Simulation summary

## LiO (010) surface [Pnma], 9.8 Å thin film
TASK results
ionisation energy: 5.15 eV

## Zn2GaPN4 (100) surface [I-4], 11.1 Å thin film
r2SCAN meta-GGA results
ionisation energy: 6.33 eV

## Ti2Se3 (10-11) surface [R-3c], 10.3 Å thin film
r2SCAN meta-GGA results
ionisation energy: 5.09 eV

## Mg2Pb3S3Se2 [R-3m], (11-20) surface, 6.0 Å film
DFT (PBEsol) results
ionisation energy: 4.52 eV

## ordered CdSe0.5Te0.5 (110) surface [Pmn2_1], 8.0 Å thin film
DFT (PBEsol) results
ionisation energy: 5.44 eV

## AgGaTe2 (11-20) surface [R3m], 4.4 Å thin film
HISS+SOC results
ionisation energy: 6.18 eV

## ordered Cs0.2Rb0.8F (010) surface [C2/m], 8.0 Å thin film
DFT (PBEsol) results
ionisation energy: 5.33 eV

## BiSb5Se6Te3 [Cm], sheet, 2 layers
rVV10 results
ionisation energy: 5.46 eV

## Li5CuO4 [P-1], (100) surface, 6.6 Å film
r2SCAN meta-GGA results
ionisation energy: 4.43 eV

## K2Na2HgAs2 [R-3m], (11-20) surface, 8.0 Å film
MS0 results
ionisation energy: 3.15 eV

## SnO2 (001) surface [Pnma], 11.3 Å thin film
DFT (PBEsol) results
ionisation energy: 8.12 eV
observed: SnO2 (rutile, P42/mnm): ionisation energy = 8.5 eV

## Cs2YbCl4 (100) surface [I4/mmm], 10.6 Å thin film
v2-sregTM results
remark: 4f levels left out
ionisation energy: 6.23 eV